Computed values

InScAl2N4 (I-4m2), on the lattice of YScAl2N4 | PBEsol | hole eff. mass (directional harmonic avg.) 0.383 m0
lead iron tantalate (P4/mmm, No. 123), -1.2% biaxial strain parallel to (110) | r2SCAN (remark: not the ground state) | optical reflectance for 589 nm light 22.46 % | n at 589 nm 2.801 | extinction coefficient at 589 nm 0.041 | n at 193 nm 2.119 | extinction coefficient at 193 nm 1.927
Nb2Co3Mo (R-3m) | SevenNet-0 (machine-learned potential) | Voigt–Reuss–Hill shear modulus 59.23 GPa | VRH-averaged elastic modulus E 163.0 GPa | elastic constant C11 317.9 GPa | elastic constant C12 180.2 GPa | elastic constant C13 170.8 GPa | elastic constant C33 295.2 GPa
Mn5Ga2Sn (I-4m2) | PBEsol+DMFT (remark: not the ground state) | largest local d moment surviving at long times in the paramagnet 2.896 μ_B | largest instantaneous d-shell magnetic moment 3.215 μ_B
Ta2Mg2O7 (C2/m, No. 12), -1.5% strain applied along the [100] axis | mBJ | lowest photon energy hν with α ≥ 10 μm⁻¹ 5.839 eV | optical reflectance for 589 nm light 7.830 % | n at 589 nm 1.777 | extinction coefficient at 589 nm 0.000 | n at 193 nm 2.192 | extinction coefficient at 193 nm 0.546
Tl4AsP3S8Se8 (C2) | PBEsol | calculated band gap 0.62 eV
AlGa2B2As5 (R3m, No. 160), R3m-type order, 40% pairs of dissimilar atoms | PBEsol (remark: doubtful: the gap is so narrow that the bands may be crossed or inverted) | calculated band gap 0.11 eV
CoIr2Ru2 (R3m, No. 160) | MACE-MPA-0 (machine-learned potential) | Voigt–Reuss–Hill shear modulus 179.4 GPa | VRH-averaged elastic modulus E 451.3 GPa | elastic constant C11 637.9 GPa | elastic constant C12 217.7 GPa | elastic constant C13 148.6 GPa | elastic constant C33 516.6 GPa
NbC (P-6m2) | PBEsol | cell volume per atom 11.3 Å³/atom [expt.: NbC (Fm-3m): volume 11.16 Å³/atom (diffraction)]
vacancy-ordered double perovskite cesium tellurium iodide | r2SCAN | lowest zone-centre optic mode frequency (negative when imaginary) 12.91 cm⁻¹ | one-third of the trace of the high-frequency dielectric tensor 4.794 | orientationally averaged refractive index in the long-wavelength limit 2.190 | birefringence Δn (ne − no) 0.000
AgZrLaN (Cmcm, No. 63), +1% biaxial strain parallel to (100) | PBEsol | D(E) averaged from about 0.2 eV below to about 0.2 eV above EF 0.642 states/eV per atom | strain energy Es 2.211 meV per atom | direction-averaged in-plane stress σip (positive for tension) 2.042 GPa
Ni5Si (P-62m), +2.25% uniaxial strain along [11-20] | r2SCAN | unit-cell parameter a 4.237 Å | c-axis length 3.979 Å | calculated density 8.495 g cm⁻³ | mean NN distance 2.419 Å | shortest Si nearest-neighbour distance 2.417 Å | longest Si bond length in the first coordination shell 2.493 Å
RuNiF6 (P312, No. 149), -2% strain applied along the [1-100] axis | PBEsol | D(E) averaged from about 0.2 eV below to about 0.2 eV above EF 0.603 states/eV per atom | spin polarisation of the electronic states near the Fermi level -99.86 % | max. atomic spin moment ms 1.689 μ_B | strain energy Es 1.076 meV per atom | applied uniaxial stress (σ > 0 for tension) -1.642 GPa
Na3LiGa4C4 (P-6m2) | PET-OMAD-S (machine-learned potential) | lowest zone-centre optic mode frequency (negative when imaginary) -92.65 cm⁻¹
Ga6InP7 (R3m, No. 160) | PBEsol | hole eff. mass (directional harmonic avg.) 0.299 m0
Zr3HfSb2P2 (P3m1, No. 156), -0.5% biaxial strain parallel to (10-10) | HSE12s+SOC | calculated band gap 0.00 eV
AuAl (P21/m), +1.5% uniaxial strain along [001], other dimensions held | r2SCAN | D(E) averaged from about 0.2 eV below to about 0.2 eV above EF 0.225 states/eV per atom
Ca2Ti2O5 (P4/mmm) | HSE06 | lowest zone-centre optic mode frequency (negative when imaginary) -418.5 cm⁻¹
Sn8PtPd5 (P2/m, No. 10), under +1.2% shear between [001] and [010] | optB88-vdW | calculated band gap 0.00 eV
Cu5In4Co (P3m1, No. 156) | PET-OMat-S (machine-learned potential) | ΔHf 0.29 eV per atom
ordered Sn0.5Ge0.125Si0.375 (Cm, No. 8) | SevenNet-0 (machine-learned potential) | lowest zone-centre optic mode frequency (negative when imaginary) 35.01 cm⁻¹
InAg4Ba2Si3 (P-4m2, No. 115) | MS-B86bl | cell volume per atom 23.0 Å³/atom
RhCo3Ni2Ga6 (I4/mmm), -3% biaxial strain in the (110) plane | r2SCAN | strain perpendicular to the (110) plane 4.279 %
Ti2Nb2WRu3 (P4mm) | r2SCAN+SOC | calculated band gap 0.00 eV
GaCrAg2O4 (C2/m, No. 12) | HSE06 | calculated band gap 2.50 eV
InCoRuZr (F-43m, No. 216) | r2SCAN-L | calculated band gap 0.00 eV
InSc2O (R-3m, No. 166) | LDA | calculated band gap 0.00 eV
strontium arsenide (Immm, No. 71) | r2SCAN | lowest zone-centre optic mode frequency (negative when imaginary) 69.81 cm⁻¹
Hf3Nb3Ir2 (Pmm2) | HSE06 | B0 195 GPa
Al2Ga5InP2As6 (Fmm2, No. 42), -3% biaxial strain parallel to (001) | r2SCAN | unit-cell parameter a 7.781 Å | unit-cell parameter b 7.781 Å | c-axis length 23.28 Å | calculated density 4.848 g cm⁻³ | mean NN distance 2.414 Å | shortest Ga nearest-neighbour distance 2.376 Å
In2ZnCa2 (C2/m, No. 12) | SevenNet-l3i5 (machine-learned potential) | B0 40 GPa
aluminum diboride (P6/mmm, No. 191) | HSE12s | calculated band gap 0.00 eV